Hf2N2Se (space group P-3m1) / r2SCAN meta-GGA / volumetric mass density 10.29 g/cc / nearest-neighbor distance averaged over all atoms 2.283 Å / unit cell dimension a 3.611 Å / length of lattice vector c 6.631 Å / minimum pair distance r_min around Hf sites 2.128 Å
ZrFe3Co2 intermetallic (space group Imm2, No. 44) / r2SCAN meta-GGA / volumetric mass density 7.875 g/cc / nearest-neighbor distance averaged over all atoms 2.507 Å / unit cell dimension a 4.868 Å / lattice parameter b 4.891 Å / length of lattice vector c 6.672 Å / average bond length from Co to its 6 closest atoms 2.411 Å
SrCaBiSbO6 (space group R3, No. 146) / r2SCAN meta-GGA / volumetric mass density 6.377 g/cc / nearest-neighbor distance averaged over all atoms 2.110 Å / unit cell dimension a 5.942 Å / length of lattice vector c 14.16 Å / average bond length from Ca to its 6 closest atoms 2.439 Å / average bond length from Sr to its 6 closest atoms 2.656 Å
Ge2F2IBr (space group Cc, No. 9) / r²SCAN+rVV10 / volumetric mass density 4.526 g/cc / nearest-neighbor distance averaged over all atoms 2.143 Å / unit cell dimension a 7.912 Å / lattice parameter b 16.92 Å / length of lattice vector c 5.790 Å / angle β between the conventional lattice vectors a and c 132.4 °
Na2CdZn3AlGaO8 (space group P1, No. 1) / DFT (PBEsol) / volumetric mass density 4.745 g/cc / nearest-neighbor distance averaged over all atoms 1.916 Å / unit cell dimension a 5.298 Å / lattice parameter b 5.558 Å / length of lattice vector c 6.883 Å / average distance from the O site to its first coordination shell 2.013 Å
HfMoN2 (hafnium molybdenum nitride) (space group P-6, No. 174) / r2SCAN meta-GGA / volumetric mass density 10.89 g/cc / nearest-neighbor distance averaged over all atoms 2.089 Å / unit cell dimension a 5.239 Å / length of lattice vector c 5.820 Å / average distance from the Hf site to its first coordination shell 2.183 Å
CaZn3Ga intermetallic (space group I4mm, No. 107) / r2SCAN meta-GGA / volumetric mass density 5.446 g/cc / nearest-neighbor distance averaged over all atoms 2.642 Å / unit cell dimension a 4.184 Å / length of lattice vector c 10.66 Å / mean distance d_avg of the 16 nearest atoms from the Ca site 3.297 Å
Ca2Mg2SeS3 (space group Amm2, No. 38) / HSE06 hybrid DFT / volumetric mass density 2.746 g/cc / nearest-neighbor distance averaged over all atoms 2.578 Å / unit cell dimension a 5.562 Å / lattice parameter b 4.097 Å / length of lattice vector c 16.13 Å / average bond length from S to its 5 closest atoms 2.727 Å
InGa3Al2As6 (indium gallium aluminum arsenide) (space group Pmm2, No. 25) / r2SCAN meta-GGA / volumetric mass density 4.835 g/cc / nearest-neighbor distance averaged over all atoms 2.468 Å / unit cell dimension a 4.058 Å / lattice parameter b 12.20 Å / length of lattice vector c 5.743 Å / mean distance d_avg of the 4 nearest atoms from the As site 2.488 Å
TaNbIn intermetallic (space group I4mm, No. 107) / r2SCAN meta-GGA / volumetric mass density 11.18 g/cc / nearest-neighbor distance averaged over all atoms 2.867 Å / unit cell dimension a 3.493 Å / length of lattice vector c 9.462 Å / mean distance d_avg of the 10 nearest atoms from the In site 3.007 Å
MgTiO3 perovskite (space group Pnma, No. 62) / r2SCAN meta-GGA / volumetric mass density 4.059 g/cc / nearest-neighbor distance averaged over all atoms 1.969 Å / unit cell dimension a 5.272 Å / lattice parameter b 7.402 Å / length of lattice vector c 5.039 Å / mean distance d_avg of the 8 nearest atoms from the Mg site 2.310 Å [measured: MgTiO3 (geikielite, ilmenite type, R-3): density 3.896 g/cm³ (299 K, X-ray diffraction)]
CuAgB2S4 (space group I-4) / r2SCAN meta-GGA / volumetric mass density 4.409 g/cc / nearest-neighbor distance averaged over all atoms 2.059 Å / unit cell dimension a 5.225 Å / length of lattice vector c 8.864 Å / average bond length from Cu to its 4 closest atoms 2.343 Å / average bond length from Ag to its 4 closest atoms 2.458 Å
WSe3 (tungsten selenide) (space group P2_1/c, No. 14) / DFT (PBEsol) / volumetric mass density 7.946 g/cc / nearest-neighbor distance averaged over all atoms 2.463 Å / unit cell dimension a 8.683 Å / lattice parameter b 8.941 Å / length of lattice vector c 12.43 Å / angle β between the conventional lattice vectors a and c 133.2 °
RbSr2Ca3 (space group P4/mmm) / DFT (PBEsol) / volumetric mass density 2.124 g/cc / nearest-neighbor distance averaged over all atoms 4.014 Å / unit cell dimension a 4.055 Å / length of lattice vector c 18.11 Å / mean distance d_avg of the 14 nearest atoms from the Rb site 4.543 Å
NbTi3Sb2P2 (space group P3m1, No. 156) / r2SCAN meta-GGA / volumetric mass density 6.184 g/cc / nearest-neighbor distance averaged over all atoms 2.542 Å / unit cell dimension a 3.658 Å / length of lattice vector c 12.56 Å / mean distance d_avg of the 3 nearest atoms from the Nb site 2.481 Å
TiTaGe2 (titanium tantalum germanide) (space group Pmmm, No. 47) / r2SCAN meta-GGA / volumetric mass density 9.528 g/cc / nearest-neighbor distance averaged over all atoms 2.626 Å / unit cell dimension a 3.647 Å / lattice parameter b 3.780 Å / length of lattice vector c 4.729 Å / mean distance d_avg of the 12 nearest atoms from the Ge site 2.880 Å
ScCu2Ga intermetallic (space group P4/mmm, No. 123) / r2SCAN meta-GGA / volumetric mass density 6.663 g/cc / nearest-neighbor distance averaged over all atoms 2.665 Å / unit cell dimension a 3.174 Å / length of lattice vector c 5.982 Å / mean distance d_avg of the 14 nearest atoms from the Cu site 2.876 Å
In2Sc3N5 (space group R3m) / r2SCAN meta-GGA / volumetric mass density 4.849 g/cc / nearest-neighbor distance averaged over all atoms 2.110 Å / unit cell dimension a 3.490 Å / length of lattice vector c 42.33 Å / mean distance d_avg of the 4 nearest atoms from the In site 2.162 Å
LaAuAs (lanthanum gold arsenide) (space group I4_1md, No. 109) / r2SCAN meta-GGA / volumetric mass density 9.438 g/cc / nearest-neighbor distance averaged over all atoms 2.792 Å / unit cell dimension a 4.338 Å / length of lattice vector c 15.36 Å / mean distance d_avg of the 3 nearest atoms from the Au site 2.533 Å
MgZn4Se2STe2 (space group Cm) / HSE06 hybrid DFT / volumetric mass density 4.786 g/cc / nearest-neighbor distance averaged over all atoms 2.474 Å / unit cell dimension a 13.78 Å / lattice parameter b 4.160 Å / length of lattice vector c 10.20 Å / angle β between the conventional lattice vectors a and c 119.8 °
LiAgCaPbBr6 (space group R3, No. 146) / r2SCAN meta-GGA / volumetric mass density 4.660 g/cc / nearest-neighbor distance averaged over all atoms 2.811 Å / unit cell dimension a 7.253 Å / length of lattice vector c 19.75 Å / average bond length from Li to its 6 closest atoms 2.803 Å / average bond length from Ag to its 6 closest atoms 2.901 Å
V2MoCr intermetallic (space group Fm-3m, No. 225), +1.5% [110] uniaxial strain / r2SCAN meta-GGA / volumetric mass density 7.810 g/cc / nearest-neighbor distance averaged over all atoms 2.561 Å / min. V–1NN distance 2.559 Å / longest V–X distance (X = first-shell neighbor) 2.609 Å
YIr (space group P63/mmc) / DFT (PBEsol) / volumetric mass density 10.48 g/cc / nearest-neighbor distance averaged over all atoms 2.748 Å / unit cell dimension a 4.430 Å / length of lattice vector c 5.243 Å / mean distance d_avg of the 6 nearest atoms from the Y site 2.874 Å
Ga2Al2S2Te3Se (space group P1, No. 1) / r2SCAN meta-GGA / volumetric mass density 4.242 g/cc / nearest-neighbor distance averaged over all atoms 2.364 Å / unit cell dimension a 6.913 Å / lattice parameter b 6.962 Å / length of lattice vector c 7.038 Å / average bond length from Se to its 3 closest atoms 2.470 Å
CsNaI2 (cesium sodium iodide) (space group P4/nmm, No. 129) / HSE06 hybrid DFT / volumetric mass density 3.455 g/cc / nearest-neighbor distance averaged over all atoms 3.235 Å / unit cell dimension a 5.892 Å / length of lattice vector c 11.34 Å / mean distance d_avg of the 5 nearest atoms from the Na site 3.093 Å
LaAgCu4 intermetallic (space group F-43m, No. 216) / r2SCAN meta-GGA / volumetric mass density 8.710 g/cc / nearest-neighbor distance averaged over all atoms 2.680 Å / unit cell dimension a 7.256 Å / mean distance d_avg of the 16 nearest atoms from the Ag site 3.038 Å
CsLiSnF6 (cesium lithium tin fluoride) (space group P312, No. 149) / r2SCAN meta-GGA / volumetric mass density 3.767 g/cc / nearest-neighbor distance averaged over all atoms 2.098 Å / unit cell dimension a 5.370 Å / length of lattice vector c 6.577 Å / mean distance d_avg of the 6 nearest atoms from the Sn site 1.977 Å
CsCl-type RhY / DFT (PBEsol) / volumetric mass density 8.238 g/cc / nearest-neighbor distance averaged over all atoms 2.928 Å / unit cell dimension a 3.381 Å / mean distance d_avg of the 8 nearest atoms from the Y site 2.928 Å [measured: a = 3.409 Å]
YGa intermetallic (space group Cmcm, No. 63) / DFT (PBEsol) / volumetric mass density 5.687 g/cc / nearest-neighbor distance averaged over all atoms 2.800 Å / unit cell dimension a 4.280 Å / lattice parameter b 10.79 Å / length of lattice vector c 4.013 Å / mean distance d_avg of the 2 nearest atoms from the Ga site 2.585 Å [measured: a = 4.302, b = 10.86, c = 4.073 Å (on the paper's own axes)]
SbAs3O2S4 (space group Cm) / rVV10 / volumetric mass density 4.129 g/cc / nearest-neighbor distance averaged over all atoms 2.213 Å / unit cell dimension a 14.91 Å / lattice parameter b 3.592 Å / length of lattice vector c 7.614 Å / angle β between the conventional lattice vectors a and c 90.23 °
W2Nb (space group Cmcm) / r2SCAN meta-GGA / volumetric mass density 15.45 g/cc / nearest-neighbor distance averaged over all atoms 2.738 Å / unit cell dimension a 3.201 Å / lattice parameter b 13.64 Å / length of lattice vector c 4.534 Å / mean distance d_avg of the 8 nearest atoms from the Nb site 2.794 Å
Zr3RhAl3Sn2 (space group P-62m) / r2SCAN meta-GGA / volumetric mass density 6.620 g/cc / nearest-neighbor distance averaged over all atoms 2.681 Å / unit cell dimension a 7.035 Å / length of lattice vector c 4.067 Å / mean distance d_avg of the 11 nearest atoms from the Zr site 3.084 Å